[GGA-PBEsol] Hf3VCo4 (space group P4/mmm): density of states within about 0.2 eV of the Fermi energy = 1.094 states/eV per atom, spin polarization near EF = 11.08 %, maximum spin magnetic moment on a single atom = 0.987 μB
[WC] Na₄Si₃Ge (space group Pmm2, orthorhombic), +0.5% biaxial strain in the (010) plane: density of states within about 0.2 eV of the Fermi energy = 0.265 states/eV per atom
[GGA-PBEsol] Ta₅Hf₄Ni intermetallic (space group P4/mmm, tetragonal): density of states within about 0.2 eV of the Fermi energy = 1.206 states/eV per atom
[vdW-DF-cx] Mo₂NiCo intermetallic (space group P4/mmm, tetragonal), on the lattice of Mo2RhCo: density of states within about 0.2 eV of the Fermi energy = 0.945 states/eV per atom, spin polarization near EF = 10.55 %, maximum spin magnetic moment on a single atom = 0.376 μB
[HSE] Pd₃In intermetallic (space group Pm3̄m, cubic), +1.2% biaxial strain in the (110) plane: density of states within about 0.2 eV of the Fermi energy = 0.419 states/eV per atom, average band velocity magnitude at EF = 6.451 10⁵ m/s
[LDA] CdY (space group Pm-3m), on the lattice of ZnY: density of states within about 0.2 eV of the Fermi energy = 1.349 states/eV per atom, average band velocity magnitude at EF = 2.466 10⁵ m/s
[optB88-vdW] Pd₂CuSn intermetallic (space group P4/mmm, tetragonal), at 2 GPa: density of states within about 0.2 eV of the Fermi energy = 0.427 states/eV per atom, average band velocity magnitude at EF = 6.561 10⁵ m/s
[r²SCAN] Fe2NiSn (space group P4/mmm): density of states within about 0.2 eV of the Fermi energy = 0.638 states/eV per atom, average band velocity magnitude at EF = 4.071 10⁵ m/s, spin polarization near EF = -38.63 %, maximum spin magnetic moment on a single atom = 2.888 μB
[r²SCAN] Y2TiAg6 (space group P6/mmm): density of states within about 0.2 eV of the Fermi energy = 0.861 states/eV per atom
[GGA-PBEsol] Y₅LiIn₄ intermetallic (space group P4/mmm, tetragonal), +1.6% uniaxial strain along [100]: density of states within about 0.2 eV of the Fermi energy = 0.707 states/eV per atom, strain-induced change in total energy = 0.755 meV per atom, σ_uniaxial (tensile > 0) = 0.463 GPa
[LDA] NbCu₃ intermetallic (space group Pm3̄m, cubic): density of states within about 0.2 eV of the Fermi energy = 1.784 states/eV per atom, average band velocity magnitude at EF = 1.945 10⁵ m/s, spin polarization near EF = -6.19 %
[HSE] RuCo2NiAl2 (space group P3m1), at 2.5 GPa: density of states within about 0.2 eV of the Fermi energy = 0.284 states/eV per atom, spin polarization near EF = -17.25 %, maximum spin magnetic moment on a single atom = 1.631 μB
[HSE] B2 IrAl (space group Pm3̄m, cubic), +1.5% biaxial strain in the (111) plane (remark: doubtful): density of states within about 0.2 eV of the Fermi energy = 0.156 states/eV per atom, average band velocity magnitude at EF = 6.286 10⁵ m/s
[GGA-PBEsol] AuGaTe₂ (gold gallium telluride) (space group I4/mcm, tetragonal): density of states within about 0.2 eV of the Fermi energy = 0.579 states/eV per atom
[BLYP] Zr₂W₂N₃ (zirconium tungsten nitride) (space group C2/m, monoclinic): density of states within about 0.2 eV of the Fermi energy = 0.258 states/eV per atom
[HSE] SrMg₄Ag₅ intermetallic (space group P4/mmm, tetragonal) (remark: doubtful): density of states within about 0.2 eV of the Fermi energy = 0.370 states/eV per atom
[GGA-PBEsol] Mn₂AlB₂ MAB phase (space group Cmmm, orthorhombic), +2% uniaxial strain along [001], other dimensions held: density of states within about 0.2 eV of the Fermi energy = 0.562 states/eV per atom, spin polarization near EF = 44.70 %, maximum spin magnetic moment on a single atom = 0.439 μB, strain-induced change in total energy = 4.852 meV per atom, σ_uniaxial (tensile > 0) = 8.158 GPa; vs measured: unstrained Mn2AlB2 (Cmmm): ordered moment = 0.71 μB (for Mn, at 1.6 K, by neutron diffraction)
[r²SCAN] NbZr₂TiN₂ (niobium zirconium titanium nitride) (space group Amm2, orthorhombic): density of states within about 0.2 eV of the Fermi energy = 0.429 states/eV per atom
[SCAN+rVV10] Ta3Si4Ge2 (space group C2), on the lattice of V3Si4Ge2: density of states within about 0.2 eV of the Fermi energy = 0.334 states/eV per atom
[GGA-PBEsol] Fe5Pt4Ni (space group P4/mmm), -0.75% uniaxial strain along [001]: density of states within about 0.2 eV of the Fermi energy = 0.706 states/eV per atom, spin polarization near EF = -41.31 %, maximum spin magnetic moment on a single atom = 2.874 μB, σ_uniaxial (tensile > 0) = -1.739 GPa
[MS2] Au₄CuZnGa₂ intermetallic (space group P4/mmm, tetragonal): density of states within about 0.2 eV of the Fermi energy = 0.289 states/eV per atom
[MS-PBEl] CaIr₂Pb₇ intermetallic (space group I4/mmm, tetragonal), on the lattice of CaIr2In7: density of states within about 0.2 eV of the Fermi energy = 0.411 states/eV per atom
[GGA-PBEsol] BaCrSe3 (space group Pm-3m) (remark: not the ground state): density of states within about 0.2 eV of the Fermi energy = 1.009 states/eV per atom, spin polarization near EF = 70.85 %, Voigt–Reuss–Hill shear modulus = 12.27 GPa, Hill-averaged Young's modulus = 34.51 GPa, stiffness matrix element C11 = 72.00 GPa, stiffness matrix element C12 = 56.35 GPa
[r²SCAN] Pt₂SiGe₂ (space group R3m, rhombohedral): density of states within about 0.2 eV of the Fermi energy = 0.376 states/eV per atom